When FeCo2Ga (Fm-3m) is measured, the volume is 11.80 Å³/atom (diffraction). Calculations on Heusler FeCo2Ga with SevenNet-0 (machine-learned potential) yield a V/N of 11.7 Å³ per atom.
With r2SCAN, we obtain for KBiZr2O6 (R3) a V/N of 14.4 Å³ per atom.
Calculations on TiMoWO9 (P4mm) with HISS yield a V/N of 13.8 Å³ per atom.
Calculations on C2H4S2 (Pna21) with r²SCAN+D3(BJ) yield a V/N of 13.7 Å³ per atom.
Calculations on NdSb2O4Cl (P4/mmm) with r2SCAN yield a V/N of 16.2 Å³ per atom.
Calculations on Hf6WSi (Pm-3) with HSE06 yield a V/N of 20.3 Å³ per atom.
With MACE-MPA-0 (machine-learned potential), we obtain for BaIrRhO6 (P312) (pressurized to 2 GPa) a V/N of 15.4 Å³ per atom.
With PBEsol, we obtain for TaRhNi4 (F-43m) a V/N of 11.8 Å³ per atom.
Calculations on MgSn3PbSe5 (Cm) (-0.5% uniaxial strain along [001]) with r2SCAN yield a V/N of 26.7 Å³ per atom.
With PET-OMat-S (machine-learned potential), we obtain for BeCd5Te6 (P3m1) a V/N of 34.1 Å³ per atom.
With r2SCAN, we obtain for ScPb2TaO6 (P21/c) (pressurized to 6 GPa) a V/N of 13.0 Å³ per atom.
Experiment gives C24H12B2N4S4 (P-1) at ambient pressure a volume of 12.53 Å³/atom (173 K, diffraction). Calculations on C24H12B2N4S4 (P-1) (pressurized to 1.5 GPa) with vdW-DF3-opt1 yield a V/N of 10.7 Å³ per atom.
With r2SCAN, we obtain for CuCr5Se8 (F-43m) (-2.4% biaxial strain in the (001) plane) a V/N of 20.2 Å³ per atom.
With HISS, we obtain for Mg5Zn (Amm2) (+2% equibiaxial strain in (100)) a V/N of 21.9 Å³ per atom.
Calculations on BeCd5Se6 (P3m1) with PBEsol yield a V/N of 26.4 Å³ per atom.
Calculations on YIrAgAl5 (C2/m) (+1% uniaxial strain along [010]) with r²SCAN+D3(BJ) yield a V/N of 17.9 Å³ per atom.
With PBEsol, we obtain for Au5In2Sn2 (P-3m1) a V/N of 21.4 Å³ per atom.
With r²SCAN+rVV10, we obtain for HfV6Mn2 (C2/m) a V/N of 13.3 Å³ per atom.
Calculations on Nb3WMo3 (Fmm2) (-2.25% uniaxial strain along [010]) with r2SCAN yield a V/N of 16.5 Å³ per atom.
Calculations on CGe13Si2 (P3m1) (+2% equibiaxial strain in (0001)) with PBEsol yield a V/N of 21.9 Å³ per atom.
Calculations on Co3Ni2 (P-3m1) with PET-OMat-S (machine-learned potential) yield a V/N of 10.8 Å³ per atom.
Calculations on C6FI2N3O6 (C2) (uniaxial strain ε = -2% along [001]) with r²SCAN+D3(BJ) yield a V/N of 16.1 Å³ per atom.
Calculations on RhAlCu2 (Pmm2) (-2% equibiaxial strain in (001)) with PBEsol yield a V/N of 12.4 Å³ per atom.
As measured, C4H10N4O2 (P-1) at ambient pressure has a volume of 8.77 Å³/atom (295 K, diffraction). Calculations on C4H10N4O2 (P-1) (pressurized to 2 GPa) with r²SCAN+D3(BJ) yield a V/N of 7.4 Å³ per atom.